In4NAs3 (space group P3m1), at 3 GPa | r2SCAN | cell length a: 4.064 Å | c: 13.43 Å | calculated density: 6.035 g/cm³ | mean nearest-neighbour distance: 2.431 Å | distance from indium to the closest atom in its first coordination shell: 2.150 Å | maximum first-shell bond length around indium: 2.611 Å
BiLa<sub>6</sub>O<sub>12</sub> (space group R-3) | r2SCAN | cell length a: 10.46 Å | c: 9.963 Å | calculated density: 6.511 g/cm³ | mean nearest-neighbour distance: 2.274 Å
AlB2As3 (space group I-4m2) | r2SCAN | cell length a: 3.561 Å | c: 15.66 Å | calculated density: 4.571 g/cm³ | mean nearest-neighbour distance: 2.170 Å | distance from aluminum to the closest atom in its first coordination shell: 2.385 Å | maximum first-shell bond length around aluminum: 2.385 Å
GaPtZr (space group P6<sub>3</sub>/mmc) | r2SCAN | cell length a: 4.451 Å | c: 6.004 Å | calculated density: 11.48 g/cm³ | mean nearest-neighbour distance: 2.705 Å
titanium ditelluride (space group P6<sub>3</sub>mc), +3% biaxial strain in the (0001) plane | r2SCAN+D3(BJ) | cell length a: 3.875 Å | c: 13.16 Å | calculated density: 5.879 g/cm³ | mean nearest-neighbour distance: 2.781 Å | distance from tellurium to the closest atom in its first coordination shell: 2.778 Å | maximum first-shell bond length around tellurium: 2.787 Å [observed: unstrained TiTe2 (CdI2 type, P-3m1): density = 6.26 g/cm³ (X-ray diffraction)]
RhYTe (space group F-43m), -2.4% biaxial strain in the (111) plane | r2SCAN | cell length a: 6.452 Å | calculated density: 7.912 g/cm³ | mean nearest-neighbour distance: 2.770 Å | distance from tellurium to the closest atom in its first coordination shell: 2.768 Å | perpendicular strain ε<sub>⊥</sub> along the (111) normal: 2.334 %
CaPtN (space group P42/mmc), +3% biaxial strain in the (110) plane | r2SCAN | cell length a: 3.784 Å | c: 7.264 Å | calculated density: 7.969 g/cm³ | mean nearest-neighbour distance: 2.136 Å | distance from nitrogen to the closest atom in its first coordination shell: 1.892 Å | maximum first-shell bond length around nitrogen: 1.892 Å
ZnCdMg<sub>2</sub>O<sub>4</sub> (space group P-4m2), +1% uniaxial strain along [001] | r2SCAN | cell length a: 3.293 Å | c: 9.466 Å | calculated density: 4.699 g/cm³ | mean nearest-neighbour distance: 2.003 Å | distance from oxygen to the closest atom in its first coordination shell: 1.974 Å | maximum first-shell bond length around oxygen: 2.189 Å
In<sub>2</sub>ScLaO<sub>6</sub> (space group R-3), -0.8% uniaxial strain along [11-20] | r2SCAN | cell length a: 5.530 Å | c: 17.20 Å | calculated density: 5.604 g/cm³ | mean nearest-neighbour distance: 2.147 Å | distance from indium to the closest atom in its first coordination shell: 2.108 Å | maximum first-shell bond length around indium: 2.304 Å
ordered InAs<sub>0.8</sub>Sb<sub>0.2</sub> (space group R3m), at 0.5 GPa | r2SCAN | cell length a: 4.371 Å | c: 53.58 Å | calculated density: 5.594 g/cm³ | mean nearest-neighbour distance: 2.653 Å | distance from arsenic to the closest atom in its first coordination shell: 2.628 Å | maximum first-shell bond length around arsenic: 2.662 Å
AlGa<sub>2</sub>As<sub>3</sub> (space group P3m1), at 2 GPa | r2SCAN | cell length a: 3.976 Å | c: 9.738 Å | calculated density: 4.872 g/cm³ | mean nearest-neighbour distance: 2.433 Å | distance from arsenic to the closest atom in its first coordination shell: 2.430 Å | maximum first-shell bond length around arsenic: 2.438 Å
SiBiTe3 (space group P-31m) | HSE06+D3 | cell length a: 7.276 Å | c: 7.401 Å | calculated density: 6.068 g/cm³ | mean nearest-neighbour distance: 2.599 Å
AuKCsP (space group P2<sub>1</sub>/m), at 2 GPa | r2SCAN | cell length a: 6.110 Å | cell parameter along the b axis: 6.141 Å | c: 6.590 Å | calculated density: 5.648 g/cm³ | mean nearest-neighbour distance: 2.896 Å | distance from gold to the closest atom in its first coordination shell: 2.398 Å
GaIn<sub>5</sub>As<sub>3</sub>Sb<sub>3</sub> (space group P3m1) | r2SCAN | cell length a: 4.432 Å | c: 21.77 Å | calculated density: 5.534 g/cm³ | mean nearest-neighbour distance: 2.674 Å
alpha′-gallium sesquisulfide (space group Cc), -1.5% uniaxial strain along [010] | HSE06 | cell length a: 11.39 Å | cell parameter along the b axis: 6.401 Å | c: 7.091 Å | calculated density: 3.538 g/cm³ | average lateral strain: 0.340 % [observed: Ga2S3 (Cc): a = 11.117, b = 6.404, c = 7.03 Å (powder, X-ray diffraction, on the paper's own axes); unstrained Ga2S3 (Cc): density = 3.65 g/cm³ (298 K)]
ordered MgS<sub>0.5</sub>Te<sub>0.5</sub> (space group P3m1) | r2SCAN | cell length a: 4.286 Å | c: 6.974 Å | calculated density: 3.117 g/cm³ | mean nearest-neighbour distance: 2.537 Å | distance from magnesium to the closest atom in its first coordination shell: 2.441 Å | maximum first-shell bond length around magnesium: 2.802 Å
MgZnSeTe (space group R3m), -1.6% biaxial strain in the (0001) plane | r2SCAN | cell length a: 4.207 Å | c: 21.13 Å | calculated density: 4.558 g/cm³ | mean nearest-neighbour distance: 2.524 Å | distance from magnesium to the closest atom in its first coordination shell: 2.561 Å | maximum first-shell bond length around magnesium: 2.807 Å
beta-cristobalite silicon dioxide (space group I-42d), -2% uniaxial strain along [110] | r2SCAN | cell length a: 4.904 Å | c: 7.358 Å | calculated density: 2.256 g/cm³ | mean nearest-neighbour distance: 1.613 Å | distance from silicon to the closest atom in its first coordination shell: 1.613 Å | maximum first-shell bond length around silicon: 1.613 Å [observed: unstrained SiO2 (amorphous, fused quartz fiber): density = 2.2 g/cm³; unstrained SiO2 (β-cristobalite, I-42d): a = 5.07, c = 7.17 Å]
SrCaPCl (space group P3m1) | r2SCAN | cell length a: 4.409 Å | c: 7.435 Å | calculated density: 2.576 g/cm³ | mean nearest-neighbour distance: 2.857 Å
AlPt (space group P2/m) | r2SCAN | cell length a: 3.028 Å | cell parameter along the b axis: 3.082 Å | c: 3.090 Å | calculated density: 12.79 g/cm³ | mean nearest-neighbour distance: 2.656 Å | Pt–neighbour distance averaged over the 8 closest atoms: 2.656 Å [observed: AlPt (P213): density = 12.8 g/cm³ (X-ray)]
CsRbGeCl4 (space group I4mm) | HSE06 | cell length a: 5.266 Å | c: 16.98 Å | calculated density: 3.052 g/cm³ | mean nearest-neighbour distance: 2.847 Å | distance from germanium to the closest atom in its first coordination shell: 2.509 Å | maximum first-shell bond length around germanium: 2.894 Å
TaMo4 (space group I4/m), +1.2% biaxial strain in the (001) plane | r2SCAN | cell length a: 7.191 Å | c: 3.153 Å | calculated density: 11.50 g/cm³ | mean nearest-neighbour distance: 2.754 Å | distance from molybdenum to the closest atom in its first coordination shell: 2.745 Å | maximum first-shell bond length around molybdenum: 2.790 Å
Ga<sub>2</sub>Ru (space group Fddd), at 6 GPa | r2SCAN | cell length a: 4.677 Å | cell parameter along the b axis: 8.079 Å | c: 8.625 Å | calculated density: 9.804 g/cm³ | mean nearest-neighbour distance: 2.539 Å | distance from ruthenium to the closest atom in its first coordination shell: 2.539 Å [observed: Ga2Ru (orthorhombic TiSi2 type, Fddd): a = 8.19, c = 8.712 Å (ceramic, powder XRD, on the paper's own axes)]
GaMo<sub>2</sub>C MAX phase | r2SCAN | cell length a: 3.059 Å | c: 13.07 Å | calculated density: 8.580 g/cm³ | mean nearest-neighbour distance: 2.273 Å [observed: a = 3.01, c = 13.18 Å (MAX phase), density = 8.79 g/cm³ (theoretical density from lattice parameters)]
ZnRh<sub>2</sub>Sr (space group R-3m) | r2SCAN | cell length a: 4.404 Å | c: 15.84 Å | calculated density: 6.719 g/cm³ | mean nearest-neighbour distance: 2.626 Å
Ti3Au (space group P4/mmm), +1% biaxial strain in the (001) plane | r2SCAN | cell length a: 2.991 Å | c: 7.636 Å | calculated density: 8.280 g/cm³ | mean nearest-neighbour distance: 2.848 Å | distance from gold to the closest atom in its first coordination shell: 2.852 Å | maximum first-shell bond length around gold: 2.991 Å
HgSn<sub>2</sub>Pb<sub>3</sub>Te<sub>6</sub> (space group C2/m) | r2SCAN | cell length a: 19.91 Å | cell parameter along the b axis: 4.522 Å | c: 8.997 Å | calculated density: 7.685 g/cm³ | mean nearest-neighbour distance: 3.156 Å | lattice angle β of the conventional cell: 103.1 degrees
AlZnPdRh (space group P4mm), -1.5% uniaxial strain along [110] | r2SCAN | cell length a: 2.994 Å | c: 6.041 Å | calculated density: 9.249 g/cm³ | mean nearest-neighbour distance: 2.565 Å | distance from palladium to the closest atom in its first coordination shell: 2.611 Å | maximum first-shell bond length around palladium: 3.098 Å
ZnMgBa<sub>6</sub>O<sub>8</sub> (space group R32) | HSE06 | cell length a: 7.933 Å | c: 16.46 Å | calculated density: 5.784 g/cm³ | mean nearest-neighbour distance: 2.315 Å
Zn<sub>2</sub>SnCdTe<sub>4</sub> (space group C2/m), +2% biaxial strain in the (010) plane | r2SCAN | cell length a: 14.35 Å | cell parameter along the b axis: 4.149 Å | c: 7.406 Å | calculated density: 6.672 g/cm³ | mean nearest-neighbour distance: 2.932 Å | distance from tin to the closest atom in its first coordination shell: 3.120 Å
In2Si2O7 (space group C2/m) | HSE06 | cell length a: 6.635 Å | cell parameter along the b axis: 8.642 Å | c: 4.715 Å | calculated density: 5.014 g/cm³ | mean nearest-neighbour distance: 1.714 Å | lattice angle β of the conventional cell: 102.9 degrees [observed: a = 6.626, b = 8.604, c = 4.707 Å (single crystal, 300 K, single-crystal X-ray diffraction, on the paper's own axes), density = 5112 kg/m³]
Zn<sub>3</sub>Hg<sub>2</sub>Cd<sub>3</sub>S<sub>8</sub> (space group P3m1) | HSE06 | cell length a: 4.036 Å | c: 26.63 Å | calculated density: 5.264 g/cm³ | mean nearest-neighbour distance: 2.446 Å | distance from cadmium to the closest atom in its first coordination shell: 2.514 Å | maximum first-shell bond length around cadmium: 2.542 Å